Calculated properties

LaPt2Si2 [P4/nmm] | PET-MAD-S 1.6 (machine-learned potential) | volume per atom: 18.3 Å³ per atom
YHg [Pm-3m], keeping the YZn lattice | GGA-PBEsol | average nearest-neighbor distance: 3.047 angstrom | average distance from the Hg site to its 8 nearest neighbors: 3.047 angstrom
cubic argentous oxide, (001) in-plane biaxial strain of +0.8% | GGA-PBEsol | crystal density: 7.396 g/cc | average nearest-neighbor distance: 2.037 angstrom | shortest O nearest-neighbour distance: 2.037 angstrom | first-shell O bond distance (max.): 2.037 angstrom | out-of-plane strain normal to (001): -1.572 % [expt.: unstrained Ag2O (cubic, Pn-3m): density = 7.143 g/cm³ (289.8 K)]
8H-zinc(II) sulfide | GGA-PBE | volume per atom: 20.2 Å³ per atom [expt.: volume = 19.71 Å³/atom (8-layer polytype, diffraction)]
SnSi2O6 [C2] | PBE0@PBE | theoretical minimum vertical band gap: 6.037 eV
cubic germanium monoselenide | GGA-PBEsol | cell parameter a: 5.558 angstrom | crystal density: 5.865 g/cc | average nearest-neighbor distance: 2.779 angstrom [expt.: a = 5.73 Å (high-temperature cubic B1); GeSe (orthorhombic, Pnma): density = 5.52 g/cm³]
ordered Sb2Te0.75Se2.25 [Pm] | r2SCAN+D4 | theoretical minimum vertical band gap: 0.727 eV
CoAuB2 [Amm2] | MACE-MPA-0 (machine-learned potential) | E_form: 0.27 eV/atom
GeSc2Te4 [Cccm] | GGA-PBEsol | crystal density: 5.724 g/cc | average nearest-neighbor distance: 2.879 angstrom | cell parameter a: 8.282 angstrom | lattice parameter b: 11.53 angstrom | unit cell dimension c: 8.174 angstrom
ordered Ge0.25Si0.75O2 [C2/m] | GGA-PBE | crystal density: 4.663 g/cc | average nearest-neighbor distance: 1.787 angstrom | cell parameter a: 8.582 angstrom | lattice parameter b: 5.494 angstrom | unit cell dimension c: 4.303 angstrom | β (conventional cell): 90.50 °
potassium nitrate [R3m], uniaxial strain ε = +3% along [1-100] | HSE06@PBE | theoretical band-gap energy: 5.09 eV
Y6MoO12 [R-3] | GGA-PBE | volume per atom: 13.7 Å³ per atom
Ca2TiSiO6 [P4/mmm] | GGA-PBE (remark: doubtful: it includes the strain energy of another functional's geometry) | E_form: -2.92 eV/atom
AuSn2 [Fm-3m] | LDA | DOS near EF (about ±0.2 eV): 0.533 states/eV per atom
GeGa2Te4 [R-3m] | r²SCAN | theoretical band-gap energy: 0.00 eV
Na2AuInP2 [P-4m2] | GGA-PBE (remark: without LO-TO splitting) | highest Γ-point phonon frequency: 268 cm-1
ordered Si0.5Sn0.5 [R3m], uniaxial strain ε = -2.25% along [11-20] | LAK | DOS near EF (about ±0.2 eV): 0.065 states/eV per atom | energy difference ΔE with respect to the unstrained lattice: 4.549 meV/atom | tension-positive uniaxial stress: -2.219 GPa
FeNi3 [P4/mmm] | GGA-PBEsol | crystal density: 9.114 g/cc | average nearest-neighbor distance: 2.456 angstrom | cell parameter a: 2.456 angstrom | unit cell dimension c: 7.005 angstrom | average distance from the Ni site to its 12 nearest neighbors: 2.462 angstrom
ordered Hf0.75Zr0.25S2 [P2/m], keeping the Hf3TiS8 lattice | GGA-PBE (remark: doubtful) | CBM effective mass: 0.49 m_0
TiWNb2Co8 [P3m1] | GGA-PBE | DOS near EF (about ±0.4 eV): 1.466 states/eV per atom | spin polarization around the Fermi energy: -3.70 % | max. atomic spin moment ms: 0.397 μ_B
Y2InGaO6 [P-6m2] | GGA-PBE | lowest q = 0 optical phonon frequency ν_opt (minus sign if imaginary): 33.81 cm-1
rock-salt magnesium sulphide, sheared by +3.6% between the [001] and [110] axes | optB88-vdW | harmonic average of the effective mass of holes over crystal directions: 0.520 m_0 | energy difference ΔE with respect to the unstrained lattice: 4.055 meV/atom | shear stress component: 2.048 GPa
ZrNiAl-type YPdAl | SevenNet-l3i5 (machine-learned potential) | E_form: -0.89 eV/atom
hcp Mg [P63/mmc] | GGA-PBEsol | direction-averaged resistivity scaling figure of merit (ρ0λ): 9.511 10⁻¹⁶ Ω m² | in-plane ρ0 × λ (⊥ c): 9.820 10⁻¹⁶ Ω m² | ρ0 × λ (∥ c): 8.947 10⁻¹⁶ Ω m² | Hill-averaged Poisson ratio: 0.276 | longitudinal wave speed cL in a polycrystal: 6.006 km/s | vt (polycrystal): 3.343 km/s [expt.: Poisson's ratio = 0.29 (>99% pure), longitudinal speed of sound = 5.7 km/s (298 K), transverse speed of sound = 3.15 km/s]
Al5PAs2Sb2 [R3m] | PET-MAD-S 1.6 (machine-learned potential) | volume per atom: 24.9 Å³ per atom
ordered Zr0.75Ti0.25O2 [Pm-3m] | GGA-PBEsol | volume per atom: 10.4 Å³ per atom
Pt3ZnO6 [Cmmm] | r²SCAN | volume per atom: 11.3 Å³ per atom
AgNi [P3m1] | MACE-MPA-0 (machine-learned potential) | C44: 28.40 GPa | Hill-averaged Poisson ratio: 0.345 | longitudinal wave speed cL in a polycrystal: 4.205 km/s | vt (polycrystal): 2.046 km/s | Debye temperature ΘD from the average sound velocity: 280.1 K
ZnV2O6 [C2], +1.5% biaxial strain in the (001) plane | GGA-PBEsol | lattice parameter b: 3.660 angstrom | unit cell dimension c: 6.678 angstrom | average nearest-neighbor distance: 1.737 angstrom | shortest Zn nearest-neighbour distance: 1.914 angstrom
Pb2TeO5 [C2/c] | SevenNet-0 (machine-learned potential) | volume per atom: 15.5 Å³ per atom [expt.: volume = 14.66 Å³/atom (diffraction)]
table salt, keeping the AgCl lattice | PBE0@PBE | theoretical minimum vertical band gap: 7.402 eV [expt.: unstrained NaCl (Fm-3m): band gap = 8.5 eV]
A15 V3Pb [Pm-3n], uniaxial strain ε = +0.8% along [111] | GGA-PBE | cell parameter a: 5.021 angstrom | crystal density: 9.448 g/cc | average nearest-neighbor distance: 2.584 angstrom | shortest V nearest-neighbour distance: 2.511 angstrom | first-shell V bond distance (max.): 3.105 angstrom | mean transverse strain ε_trans: -0.392 % [expt.: unstrained V3Pb (A15, Pm-3n): a = 4.937 Å]